DFT results

| formula | symmetry | system | functional | remark | result | experiment |
|---|---|---|---|---|---|---|
| GeSi5 | P3m1 | (11-20)-oriented surface, H-passivated thin film, t = 7.8 Å | revTPSS | - | electron affinity χ 3.6 eV | - |
| Ga2AlAsSb2 | P3m1 | substitutional silicon on the antimony site (next to 3 Al and 1 Ga), 1/8 substitution | optB88-vdW | doubtful: it includes the strain energy of another functional's geometry | energy of substitution 0.8 eV | - |
| ZrNbC2 | R-3m | neutral vacant niobium site, simulation box of 28 atoms | LAK | - | electronic density of states near the Fermi level (within about 0.4 eV) 0.235 states/eV per atom | - |
| BiSbSTe2 | R3m | - | revPBE+D3 | - | conduction-band effective mass 0.20 m0 | - |
| HfTi2N3 | I4/mmm | neutral vacant hafnium site, simulation box of 30 atoms | r²SCAN | - | electronic density of states near the Fermi level (within about 0.4 eV) 0.324 states/eV per atom | - |
| MgAu2PbSn2 | R3m | substitutional bismuth on the lead site, 1/4 substitution | PBEsol | - | unit cell dimension a 4.605 angstrom; c 23.77 angstrom; average of the 10 shortest interatomic distances from the doping site 3.229 angstrom; per-atom volume change ΔV/V_0 -0.109 % | - |
| CoNiGeSi3 | R3m | - | LDA | - | electronic density of states near the Fermi level (within about 0.2 eV) 0.203 states/eV per atom | - |
| LaScO3 (lanthanum scandate) | P3m1 | - | PBE | - | mean atomic volume 14 A^3/atom | LaScO3 (Pnma): volume 13.31 Å³/atom (diffraction) |